| Formula | Space group | Case | Functional | Remark | Heat of formation [eV atom⁻¹] | experiment |
|---|---|---|---|---|---|---|
| HfPd3 | Pm-3m, no. 221 | - | r2SCAN+SOC | doubtful: it includes the strain energy of another functional's geometry | -0.87 | HfPd3 (P63/mmc): formation enthalpy = -354 kJ/mol |
| Ba6SnGeO2 | P4/mmm, no. 123 | 1/1 superlattice | SOGGA | - | -1.42 | - |
| Au2Ti | Cmcm, no. 63 | - | r2SCAN | doubtful: it includes the strain energy of another functional's geometry | -0.37 | - |
| ZrTaV2Ge2 | P4mm, no. 99 | - | r2SCAN-L | doubtful: it includes the strain energy of another functional's geometry | -0.51 | - |
| LiCuAl2S4 | I-4, no. 82 | - | PET-OMat-S (machine-learned potential) | - | -1.06 | - |
| delafossite CuGaO2 | - | - | HSE06 | - | -1.43 | - |
| Nb2Mo5W5 | P2/c, no. 13 | 2/2 superlattice | PET-OMat-S (machine-learned potential) | - | -0.05 | - |
| SrAgBiSe3 | P21/m | - | LDA | doubtful: it includes the strain energy of another functional's geometry | -0.91 | - |
| SnGeS2 | P21/c, no. 14 | 2/2 superlattice | r2SCAN+rVV10 | - | -0.44 | - |
| SnSiO4 | I41/a, no. 88 | - | MACE-MPA-0+D3(BJ) (machine-learned potential) | - | -2.32 | - |
| Sc4AuAg2Cd | R-3m, no. 166 | - | HSE06 | - | -0.46 | - |
| MnPd2Pt2Ni3 | P4/nmm, no. 129 | 2/2 superlattice | vdW-DF2 | doubtful: it includes the strain energy of another functional's geometry | 0.03 | - |
| tetragonal BiOBr | P4/nmm, no. 129 | - | HSE06+D3(BJ) | doubtful: it includes the strain energy of another functional's geometry | -1.29 | formation enthalpy = -297 kJ/mol |
| Ti3Al | Pmmn, no. 59 | - | LDA | doubtful: it includes the strain energy of another functional's geometry | -0.26 | Ti3Al (P63/mmc): formation enthalpy = -101.2 kJ/mol (from fcc Al and alpha-Ti) |
| K6OS2 | P-3m1, no. 164 | - | optB88-vdW | doubtful: it includes the strain energy of another functional's geometry | -1.38 | - |
| Cr2As | Fm-3m, no. 225 | - | PET-OMat-S (machine-learned potential) | not the ground state | 0.24 | - |
| HfZrB4 | P6/mmm, no. 191 | 2/2 superlattice | PET-OMat-S (machine-learned potential) | - | -1.00 | - |
| HfTiCr4 | Pmma, no. 51 | 2/2 superlattice | r2SCAN+rVV10 | - | 0.08 | - |
| VMoGe4 | Cmmm | 1 + 1 superlattice | RPA@r2SCAN | - | -0.13 | - |
| ScCoBC | Pmm2 | 1 + 1 superlattice | PBEsol | - | -0.36 | - |
| Y2Si3Ge3 | Amm2, no. 38 | 1/1 superlattice | PET-OMAD-S (machine-learned potential) | - | -0.48 | - |
| MgTaPtAu | P4mm | 3 + 3 superlattice | TPSS | - | -0.48 | - |
| YLu | P-6m2, no. 187 | 3/3 superlattice | r2SCAN | - | 0.01 | - |
| Nb2V2PdIn | Cmmm, no. 65 | 1/1 superlattice | PET-OMAD-S (machine-learned potential) | - | -0.07 | - |
| Sc2Ni8ZnAu | P-4m2 | 1 + 1 superlattice | SevenNet-0 (machine-learned potential) | - | -0.40 | - |
| Ba2SrBi2 | P-3m1, no. 164 | - | PBEsol | - | -0.92 | - |
| Sc4Au2ZnAl | R-3m, no. 166 | - | PBEsol | - | -0.61 | - |
| TaNbZn4Tl2 | P4/mmm, no. 123 | 1/1 superlattice | PBEsol | - | 0.14 | - |
| HfZrTi2Te8 | P21/m, no. 11 | 2/2 superlattice | r2SCAN+D3(BJ) | - | -0.91 | - |
| PtAuAg2 | R-3m, no. 166 | 4/4 superlattice | MACE-MPA-0 (machine-learned potential) | - | -0.03 | - |
| WPt2Co | Cmcm | - | SOGGA11 | doubtful: it includes the strain energy of another functional's geometry | -0.24 | - |
| Cs2LaScCd2S6 | Amm2, no. 38 | 2/2 superlattice | PBEsol | - | -1.41 | - |